Calculated properties

ordered HgSe0.25S0.25Te0.5 (P4/mmm) by PBE (remark: doubtful: it includes the strain energy of another functional's geometry) → E_f -0.01 eV/atom
ordered Hf0.5Zr0.25Ti0.25O2 (Cm), at 4 GPa by PET-OMat-S (machine-learned potential) → cell volume per atom 13.4 A^3/atom
Cr3 Li1 O8 (Pnnm) by PBEsol (remark: not the ground state; doubtful) → mh* (harmonic average over directions) 1.967 m_e
cubic BaTiO3 (Pm-3m), at 2 GPa by rigid-ion Morse (force field) → cell volume per atom 12.7 A^3/atom [experimental value: BaTiO3 (Pm-3m) at ambient pressure: volume 13.61 Å³/atom (diffraction)]
Cu5 Ni2 (R-3m), +2.4% biaxial strain in the (0001) plane by MEAM (force field) → total energy per atom referenced to zero strain 11.45 meV per atom, average of the two in-plane principal stresses (tension taken as positive) 6.151 GPa
Ge1 O6 Si2 (C2) by GW (G₀W₀@PBE) → calculated energy band gap 7.66 eV
BaAu2Se2 (I4/mmm) by PET-OMat-S (machine-learned potential) → softest optical mode frequency at q = 0 (negative if unstable) -68.65 cm^-1
Ge4P2BrCl, sheet, +3% uniaxial strain in its plane, at right angles to a shortest lattice vector by r2SCAN (remark: doubtful) → VBM depth below vacuum 5.56 eV
C5 Ge3 Sn4 Ta4 (P3m1) by PBE → electronic DOS in a window of about ±0.4 eV centered on the Fermi energy 0.545 states/eV per atom
Co3 Fe1 Ni3 Pt1 (P4mm), +2% uniaxial strain along [001], other dimensions held by BLYP → magnetic moment 1.27 μ_B/atom
Al2 C1 Mg1 Si1 (P3m1), at 3 GPa by PW91 → cell volume per atom 14.9 A^3/atom
ordered Mg0.5Hg0.5Se0.75Te0.25 (Pm) by MACE-MPA-0 (machine-learned potential) → softest optical mode frequency at q = 0 (negative if unstable) 20.31 cm^-1
Ge1 Hf5 N8 (F-43m) by MACE-MPA-0 (machine-learned potential) → isotropic shear modulus μ (Hill approximation) 94.96 GPa, Hill Young's modulus EH 246.8 GPa, elastic constant C11 305.2 GPa, elastic constant C12 154.9 GPa, elastic constant C44 111.0 GPa, Hill-averaged Poisson ratio 0.299
Au1 N2 (Fmmm) by LAK → electronic DOS in a window of about ±0.2 eV centered on the Fermi energy 0.602 states/eV per atom, average electron speed at the Fermi level 4.014 10⁵ m/s
Hf1 Mg1 Si1 (P63/mmc) by PBE (remark: doubtful: it includes the strain energy of another functional's geometry) → E_f -0.16 eV/atom
ordered Ge0.5Si0.5O2 (Cmmm), +1% uniaxial strain along [010] by PBE → calculated energy band gap 2.60 eV
C2 Cr1 Mo1 S2 (P2/m) by HSE06 → calculated energy band gap 0.00 eV
O6 Re1 W1 (P4/mmm) by PET-OMat-S (machine-learned potential) → softest optical mode frequency at q = 0 (negative if unstable) 56.49 cm^-1
ThCr2Si2-type LaCo2P2 (I4/mmm), no spin by AM05 → cell volume per atom 15.3 A^3/atom
B1 In1 N3 Sc1 (C2/m) by LDA → cell volume per atom 11.7 A^3/atom
B27 titanium monosilicide, +0.8% biaxial strain in the (010) plane by PBEsol → unit cell dimension a 6.504 angstrom, b 3.603 angstrom, lattice constant c 5.004 angstrom, volumetric mass density 4.303 g cm⁻³, average distance from each atom to its closest neighbor 2.475 angstrom, shortest Si nearest-neighbour distance 2.392 angstrom [experimental value: TiSi (Pnma): a = 6.55, b = 3.64, c = 4.99 Å (published cell of synthetic TiSi, on the paper's own axes); unstrained TiSi (Pnma): density 4.21 g/cm³ (X-ray)]
palladium(II) selenide (P63/mmc), +1% uniaxial strain along [0001] by PBEsol → average electron speed at the Fermi level 4.375 10⁵ m/s, total energy per atom referenced to zero strain 0.505 meV per atom, uniaxial tensile stress (negative in compression) 0.984 GPa
strontium magnesium molybdate (I4/m), -2.4% uniaxial strain along [100] by PBEsol → softest optical mode frequency at q = 0 (negative if unstable) 35.66 cm^-1
Mo3Ir (Pm-3n) by PBEsol → unit cell dimension a 4.937 angstrom, volumetric mass density 13.25 g cm⁻³, average distance from each atom to its closest neighbor 2.541 angstrom [experimental value: a = 4.968 Å (diffraction)]
molybdenum diselenide, ultrathin sheet, on the lattice of MoS2 by HSE06 → EA 3.64 eV
Cu3 In1 O2 (Pmma) by PBE → unit cell dimension a 7.059 angstrom, b 5.890 angstrom, lattice constant c 4.687 angstrom, volumetric mass density 5.751 g cm⁻³, average distance from each atom to its closest neighbor 1.959 angstrom
ordered Ga0.5Al0.5N (P3m1) by PBE0@PBE → calculated Eg^dir 4.877 eV
Na1 Se1 Te1 Ti1 (R3m), at 8 GPa by PBEsol → cell volume per atom 19.9 A^3/atom
ordered KI0.5Br0.5 (P4/mmm) by PBE → effective mass of electrons 0.33 m_e
ordered Mg0.5Cd0.5Cl2, ultrathin sheet by HSE06 → VBM depth below vacuum 8.87 eV
ordered Sn0.125Si0.875 (P21/m), -0.8% uniaxial strain along [001] by LDA → maximum first-shell bond length around tin 2.675 angstrom, ⟨ε⊥⟩ 0.209 %
L12 Pt3Sn, -2.25% biaxial strain in the (110) plane, other dimensions held by PBEsol → electronic DOS in a window of about ±0.2 eV centered on the Fermi energy 0.289 states/eV per atom, average electron speed at the Fermi level 3.247 10⁵ m/s, total energy per atom referenced to zero strain 27.83 meV per atom, average of the two in-plane principal stresses (tension taken as positive) -13.14 GPa